Simulation summary

We ran r2SCAN+D3(BJ) on ScBr$_{2}$I in C2/m (-1.2% equibiaxial strain in (001)) and found that its atomic volume is 32.7 Å³/atom. We ran SG4 on NiCu3Al in I4mm and found that its atomic volume is 11.7 Å³/atom. When HgCd$_{3}$S$_{4}$ in R3m is calculated with GAM, the atomic volume is 27.2 Å³/atom. When P in Pa-3 (at 1.5 GPa) is calculated with r2SCAN+D3(BJ), the atomic volume is 13.8 Å³/atom. In the lab, P (Cmce) at ambient pressure shows a volume of 19.03 Å³/atom (293 K, diffraction). We ran r2SCAN+rVV10 on Au$_{2}$CuSb$_{4}$ in R-3m and found that its atomic volume is 23.1 Å³/atom. We ran optB86b-vdW on SrIr$_{2}$P$_{2}$ in I4/mmm (ε_[110] = +3%, uniaxial) and found that its atomic volume is 18.8 Å³/atom. We ran hybrid DFT (HSE06) on cubic Bi$_{2}$Sn$_{2}$O$_{7}$ (+2% equibiaxial strain in (110)) and found that its atomic volume is 13.9 Å³/atom. We ran r2SCAN+D3(BJ) on Mg2In2O3Te2 in P-3m1 and found that its atomic volume is 18.2 Å³/atom. We ran DFT-PBEsol on PbPtF$_{6}$ in R-3m and found that its atomic volume is 13.5 Å³/atom. We ran rev-vdW-DF2 on LaCuOS in P4/nmm and found that its atomic volume is 17.0 Å³/atom. As measured, LaCuOS (P4/nmm) has a volume of 17.00 Å³/atom (diffraction). When Ti$_{3}$Mo$_{3}$CN$_{2}$ in P31m is calculated with PET-OMat-S (machine-learned potential), the atomic volume is 12.4 Å³/atom. When Cs$_{2}$NaNF$_{6}$ in Fm-3m (pressure: 9 GPa) is calculated with WC, the atomic volume is 13.4 Å³/atom. We ran DFT-PBEsol on TiN in P6$_{3}$/mmc and found that its atomic volume is 9.6 Å³/atom. In the lab, TiN (Fm-3m) shows a volume of 9.49 Å³/atom (diffraction). When GeSiO4 in Cmmm is calculated with SevenNet-l3i5 (machine-learned potential), the atomic volume is 8.8 Å³/atom. When D022 ZrAl$_{3}$ is calculated with DFT (LDA), the atomic volume is 16.9 Å³/atom. We ran DFT (r2SCAN) on SrCuSF in P4/nmm and found that its atomic volume is 16.8 Å³/atom. When it is measured, the volume is 16.94 Å³/atom (diffraction). When Ir7Pd2 in P-62m is calculated with DFT (r2SCAN), the atomic volume is 14.5 Å³/atom. When C26H16 in P-1 (at 0.5 GPa) is calculated with rVV10, the atomic volume is 8.6 Å³/atom. When C26H16 (P-1) at ambient pressure is measured, the volume is 9.36 Å³/atom (123 K, diffraction). We ran r2SCAN+D3(BJ) on NbS$_{2}$ in P-6m2 (pressure: 3 GPa) and found that its atomic volume is 19.6 Å³/atom. When SrBr2 in P63/mmc is calculated with hybrid DFT (HSE06), the atomic volume is 30.5 Å³/atom. In the lab, SrBr2 (P4/n) shows a volume of 32.22 Å³/atom (diffraction). When AgGaO$_{2}$ in Pna2$_{1}$ (-0.5% equibiaxial strain in (100)) is calculated with DFT (r2SCAN), the atomic volume is 13.7 Å³/atom. As measured, unstrained AgGaO2 (Pna21) has a volume of 13.59 Å³/atom (293 K, diffraction). When V3Fe4 in I4/mmm is calculated with PET-OMat-S (machine-learned potential), the atomic volume is 12.1 Å³/atom. When Al$_{4}$NAsSb$_{2}$ in P3m1 is calculated with PET-OMat-S (machine-learned potential), the atomic volume is 23.0 Å³/atom. When NaHg$_{2}$GaO$_{4}$ in I-42m is calculated with MACE-MPA-0 (machine-learned potential), the atomic volume is 16.1 Å³/atom.